DFT-PBE predicts that Na2PtH4 (I4/mmm) (-1.5% biaxial strain parallel to (100)) has a me* of 0.52 m_e.
PBE+D3(BJ) predicts that In4Se3S (P3m1) has a hole effective mass (harmonic mean over directions) of 0.132 m_e, a modulus of rigidity (Hill average) of 15.06 GPa, an E_Hill of 38.26 GPa, an elastic tensor component C11 of 64.94 GPa and an elastic tensor component C12 of 22.80 GPa.
DFT-PBEsol predicts that ZrVSiGe (Pmm2) has an atomic volume of 16 Å3/atom.
GLLB-SC predicts that Pb5HgS6 (P-6m2) has a hole effective mass (harmonic mean over directions) of 0.307 m_e.
LAK predicts that PtNi3Al4 (Cmmm) (remark: doubtful: it includes the strain energy of another functional's geometry) has a ΔHf of -0.7 eV/atom.
PBE+D3(BJ) predicts that InGaAl2N4 (P-42m) has a hole effective mass (harmonic mean over directions) of 0.490 m_e.
DFT-PBE predicts that Mn5S4Se (R3m) has a ΔHf of -0.5 eV/atom.
DFT-PBEsol gives In5Ga3Se8 (C2) a crystal density of 5.778 g/cc, an average nearest-neighbor distance ⟨dNN⟩ of 2.636 angstrom, an a of 11.01 angstrom, a b of 6.643 angstrom, a lattice parameter c of 11.12 angstrom and a conventional unit cell angle β of 90.26 degrees.
DFT-PBEsol predicts that Fe6CoPt5 (P4/mmm) (in the unit cell of Fe6CoNi5) has a spin polarization near the Fermi level of 13.29 % and a largest on-site spin moment of 2.327 μB.
SevenNet-0 (machine-learned potential) predicts that a 2D sheet of HfSSe (uniaxial strain of +1.6% parallel to the shortest primitive vector) has a wavenumber of the lowest-lying optical phonon at the Brillouin zone centre (negative if imaginary) of 51.25 cm⁻¹.
DFT (LDA) predicts that a 2D sheet of NdLaTe6 has a computed bandgap energy of 0.0 eV.
GW (G0W0@PBE) gives KNaGeF6 (F-43m) a computed lowest direct bandgap of 10.36 eV.
r²SCAN+rVV10 predicts that LaMnPS (P4/nmm) has an average DOS within approximately ±0.2 eV of the Fermi level of 0.346 states/eV per atom, a spin polarization near the Fermi level of -1.63 % and a largest on-site spin moment of 1.952 μB.
GFN1-xTB (tight binding) predicts that columbite titania (uniaxial strain ∥ [001]: +1%) (remark: without LO-TO splitting) has a highest phonon wavenumber at q = 0 (without LO–TO splitting) of 704 cm⁻¹. In experiments on unstrained TiO2 (rutile, P42/mnm), the highest zone-centre phonon is 826 cm⁻¹ (Raman).
rSCAN predicts that ZrW3TiC5 (R3m) (under 12 GPa pressure) has an average DOS within approximately ±0.2 eV of the Fermi level of 0.405 states/eV per atom.
GW (G0W0@PBE) predicts that Ge2SSe (P21/m) (uniaxial [010] strain of +1.5%, laterally clamped) has a computed lowest direct bandgap of 1.424 eV. Measurements on unstrained Ge2SSe (alloy, Pnma) find a smallest direct gap of 1.38 eV (polarised absorption and photoreflectance).